Crystal; Space group; System; measured; Functional; Remark; Highest-frequency Γ mode without LO–TO splitting [cm⁻¹]
rhombohedral MoN3TaW; R3; -; -; r2SCAN meta-GGA; without LO-TO splitting; 558
cubic LaZn; Pm-3m; -; -; DFT-LDA; without LO-TO splitting; 119
cubic ordered Zr0.5Ti0.5; Pm-3m; on the lattice of ZrRh; -; DFT-LDA; without LO-TO splitting; 237
tetragonal CaO2Sn; P4mm; on the lattice of PbSnO2; -; PBEsol+D3(BJ); without LO-TO splitting; 485
monoclinic ordered MgS0.25Se0.25Te0.5; Cm; -; -; PET-MAD-S 1.6 (machine-learned potential); without LO-TO splitting; 337
cubic boron arsenide; F-43m; -2.4% biaxial strain in the (001) plane; unstrained BAs (zinc blende, F-43m): highest zone-centre phonon = 698 cm⁻¹ (single crystal, 294 K, Raman spectroscopy); GGA-PBE; without LO-TO splitting; 705
cubic calcium selenide (CaSe); Fm-3m; -; highest zone-centre phonon = 168 cm⁻¹ (single crystal, infrared reflection); DFT-LDA; without LO-TO splitting; 192
rock-salt ZrN; Fm-3m; -; -; GGA-PBEsol; without LO-TO splitting; 502
tetragonal Fe3Ni5Zn2; P4/mmm; -; -; MACE-MPA-0 (machine-learned potential); without LO-TO splitting; 236
gallium-I; -; -; highest zone-centre phonon = 246 cm⁻¹ (Raman scattering); r2SCAN meta-GGA; without LO-TO splitting; 245
hexagonal C2SiTa; P6_3mc; -; -; PET-MAD-S 1.6 (machine-learned potential); without LO-TO splitting; 780
trigonal HgPb2S2Te; P3m1; -; -; GGA-PBE; without LO-TO splitting; 210